First-principles data

tetragonal TiNbZn₂ (space group P4/mmm), neutral nitrogen interstitial (Nᵢ), 32-atom cell | r2SCAN | density of states within about 0.4 eV of the Fermi level 0.586 states/eV per atom
tetragonal HfMnIr₂Co₂Al₂ (space group P4̄m2) | r2SCAN | lattice constant a 4.237 Å | lattice constant c 6.126 Å
tetragonal ZrTiN₂ (space group P4mm), neutral zirconium antisite on the titanium site (ZrTi) (site 3 of 3), 48-atom cell, from the pure elements | r2SCAN | formation energy -0.11 eV
monoclinic RbLiZnO₂ (space group C2/m) | HSE06 | lattice constant a 10.87 Å | lattice constant b 3.389 Å | lattice constant c 8.455 Å | density 4.569 g/cm³ | mean distance to the nearest neighbour 2.150 Å | β of the conventional cell 117.7 °
rhombohedral KHoS₂ (space group R3̄m), (112̄0) face, 8.0 Å film | HSE06 (remark: not the ground state) | electron affinity 1.83 eV
tetragonal BaYCo₄P₄ (space group P4/mmm), (101) face, 14.1 Å film | r2SCAN | surface energy 1.19 J/m²
tetragonal UPTe (space group I4/mmm) | PBEsol | density of states within about 0.4 eV of the Fermi level 2.010 states/eV per atom | spin polarisation near the Fermi level 62.58 % | largest spin moment on one atom 1.319 μB; vs measured: ordered moment 1.44 μB (for U, 4.2 K, neutron powder diffraction)
orthorhombic Sc₃InGaN₅ (space group Imm2) | LDA | electron effective mass 0.31 electron masses